* Sc2Ru4BCSi2 in Amm2: DFT (r2SCAN) average volume per atom 13 Å^3/atom
* Ca3CoC4 in C2/m, +1% (100) biaxial strain: DFT (r2SCAN) average volume per atom 15 Å^3/atom
* RaAuOF in P4/nmm: DFT (PBEsol) average volume per atom 18 Å^3/atom
* TiO2(B), ε_[010] = +0.5%, uniaxial: GFN1-xTB (tight binding) average volume per atom 11 Å^3/atom; vs lab value: unstrained TiO2 (P42/mnm): volume 10.41 Å³/atom (diffraction)
* Ba3La in I4/mmm: DFT (LDA) average volume per atom 45 Å^3/atom
* ZnIr2Sn2 in P-3m1: DFT (r2SCAN) average volume per atom 18 Å^3/atom
* wurtz-stannite Ag2CdSiS4: r2SCAN+D4 average volume per atom 22 Å^3/atom
* In6PSb5 in C222: r2SCANh average volume per atom 33 Å^3/atom
* Ti4P5 in I4/m: hybrid DFT (HSE06) average volume per atom 16 Å^3/atom
* Rb2NaNbSe4 in I-42m: DFT (PBEsol) average volume per atom 31 Å^3/atom
* stannite CuZn2InS4 in I-42m: r2SCAN+D3(BJ) average volume per atom 20 Å^3/atom
* SrMg2P2O8 in R-3: PBEsol+D3(BJ) average volume per atom 11 Å^3/atom
* ScGe2 in Cmcm, ε_[001] = +3.6%, uniaxial: DFT (r2SCAN) average volume per atom 19 Å^3/atom
* BaSbAs in Amm2, at 4.5 gigapascals: DFT (r2SCAN) average volume per atom 30 Å^3/atom
* In2Ga2P3As in Fmm2: DFT (r2SCAN) average volume per atom 24 Å^3/atom
* SiTe2 in Ibam: r2SCAN+D3(BJ) average volume per atom 35 Å^3/atom
* chalcopyrite CdGeP2, +0.5% (001) biaxial strain: hybrid DFT (HSE06) average volume per atom 23 Å^3/atom; vs lab value: unstrained CdGeP2 (I-42d): volume 22.15 Å³/atom (diffraction)
* Hf3VN4 in P-6m2: DFT (PBEsol) average volume per atom 11 Å^3/atom
* AlIn2As3 in P6_322: hybrid DFT (HSE06) average volume per atom 22 Å^3/atom
* Sc3Zr3Ru3CuPt2 in Imm2: DFT (PBEsol) average volume per atom 17 Å^3/atom
* beta-Bi2Ti4O11, ε_[010] = +0.5%, uniaxial: DFT (r2SCAN) average volume per atom 12 Å^3/atom; vs lab value: unstrained Bi2Ti4O11 (C2/m): volume 12.24 Å³/atom (diffraction)
* LaAl2Si2 in P-3m1, +1% (0001) biaxial strain: HISS average volume per atom 22 Å^3/atom
* CsRbSrSe2O8 in R3m: MS1 average volume per atom 18 Å^3/atom
* Hf2RhCu in P4/mmm: PET-OMAD-S (machine-learned potential) average volume per atom 17 Å^3/atom